First-principles data

According to DFT (PBEsol), Sc2SiGeO7 (Cm) (-1.5% biaxial strain parallel to (001)) has a volume per atom of 11.7 Å³ per atom.

At the MACE-MPA-0 (machine-learned potential) level, BaAg4Sb2 (R-3m) (using the SrAg4Sb2 cell parameters) (remark: without LO-TO splitting) shows an ω_max(Γ) of 132 cm-1.

According to DFT (r2SCAN), Cs2AsNO6 (Pmm2) (remark: doubtful: the cell and its end members may not have kept one structure) has a mixing energy relative to CsNO3 and CsAsO3 in the Pmmn structure of 23.32 meV atom⁻¹.

According to hybrid DFT (HSE06), Mg4SnGeO8 (F-43m) has an enthalpy of formation of -2.40 eV atom⁻¹.

According to DFT (PBEsol), TiMo2SiC4 (P3m1) has an enthalpy of formation of 0.13 eV atom⁻¹.

According to EAM (force field), Ta3WCo2 (Fmm2) (-0.75% biaxial strain in the (001) plane) has an E_strain of 1.693 meV atom⁻¹ and an average in-plane stress (tensile positive) of -2.381 GPa.

At the BEEF-vdW level, Pt8Ag (I4/mmm) shows a volume per atom of 16.1 Å³ per atom.

According to DFT-LDA, ZrTiLiIn (P4mm) (remark: doubtful: it includes the strain energy of another functional's geometry) has an enthalpy of formation of 0.02 eV atom⁻¹.

According to DFT (r2SCAN), Mg4N2ClI (R-3m) has a computed bandgap energy of 1.10 eV.

According to hybrid DFT (HSE06), ScAl3N4 (Amm2) (under uniaxial strain of -2.4% in the [010] direction) has a computed smallest valence-to-conduction band gap at the same k-point of 4.395 eV.

At the r2SCAN+SOC level, Ti3NiPd2Ge3 (Amm2) (under uniaxial strain of +3% in the [100] direction) shows a density of states within about 0.2 eV of the Fermi energy of 0.541 states/eV per atom, an E_strain of 6.074 meV atom⁻¹ and a σ_uniaxial (tensile > 0) of 4.494 GPa.

According to hybrid DFT (HSE06), SrCu2Si (P6_3/mmc) has a bulk modulus B_0 of 63 GPa.

At the DFT-LDA level, CdZnGe2Bi4 (I-4) shows a density of states within about 0.2 eV of the Fermi energy of 0.146 states/eV per atom, a Voigt–Reuss–Hill shear modulus of 18.23 GPa, an aggregate Young's modulus Y (VRH) of 48.22 GPa, an elastic stiffness coefficient c11 of 61.64 GPa, an elastic stiffness coefficient c12 of 37.82 GPa and an elastic stiffness coefficient c13 of 37.02 GPa.

At the DFT-LDA level, Na2SrMgBi2 (P-4m2) (remark: without LO-TO splitting) shows an ω_max(Γ) of 199 cm-1.

According to BLYP+D3, cubic Ca2Sn (Fm-3m) (+2% uniaxial strain along [001]) has an E_strain of 2.347 meV atom⁻¹ and a σ_uniaxial (tensile > 0) of 1.083 GPa.

At the DFT (r2SCAN) level, ZnTe (F-43m) (+2.25% biaxial strain parallel to (111)) shows an E_strain of 8.944 meV atom⁻¹ and an average in-plane stress (tensile positive) of 2.204 GPa.

According to WC, NbMo2W (Ama2) (remark: doubtful: it includes the strain energy of another functional's geometry) has a mixing energy relative to Nb3W and Mo3W in the Pm-3n structure of -28.25 meV atom⁻¹.

At the PET-OMAD-S (machine-learned potential) level, TaMo2N3 (Amm2) shows a volume per atom of 10.1 Å³ per atom.

At the DFT (PBEsol) level, Cu2HgSnTe4 (I-42m) (applied [110]–[001] shear of +1.5%) shows a frequency of the lowest Γ-point optical mode (negative values denote imaginary frequencies) of 36.14 cm-1.

At the hybrid DFT (HSE06) level, La5ScIn2N2 (I4/mmm) shows an enthalpy of formation of -0.98 eV atom⁻¹.

At the DFT (PBEsol) level, HfRuTe (F-43m) shows a bulk modulus B_0 of 159 GPa.

At the SevenNet-0 (machine-learned potential) level, SrScPt2Zn (I-4m2) (remark: without LO-TO splitting) shows an ω_max(Γ) of 217 cm-1.

At the PET-OMAD-S (machine-learned potential) level, Ti6AuTe2 (P-62m) shows a frequency of the lowest Γ-point optical mode (negative values denote imaginary frequencies) of 75.32 cm-1.

According to HSE06+D3, SnH4 (I-43m) has a volume per atom of 17.7 Å³ per atom.

When unstrained Sc2S3 (Fddd) is measured, the band gap is 2.53 eV (powder, diffuse reflection spectroscopy). At the hybrid DFT (HSE06) level, Sc2S3 (Immm) (using the Sc2Se3 cell parameters) shows a computed smallest valence-to-conduction band gap at the same k-point of 2.839 eV.

At the SOGGA level, IrPdSi (F-43m) shows a frequency of the lowest Γ-point optical mode (negative values denote imaginary frequencies) of 214.0 cm-1.

According to DFT (r2SCAN), PtNi5 (P4/mmm) has a volume per atom of 11.5 Å³ per atom.

At the DFT (PBEsol) level, CaHfNbIr2 (I-4m2) shows a volume per atom of 20.8 Å³ per atom.

At the SevenNet-0 (machine-learned potential) level, Nb2AgC (R-3m) shows a frequency of the lowest Γ-point optical mode (negative values denote imaginary frequencies) of 69.17 cm-1.

At the DFT (r2SCAN) level, In3GaAlP5 (R3m) (remark: without LO-TO splitting) shows an ω_max(Γ) of 445 cm-1.

At the DFT (PBEsol) level, RbAlSe2 (R-3m) shows a volume per atom of 24.7 Å³ per atom.

According to PET-MAD-S 1.6 (machine-learned potential), MgHgTe2 (Pmn2_1) (pressurized to 1 GPa) (remark: without LO-TO splitting) has an ω_max(Γ) of 275 cm-1.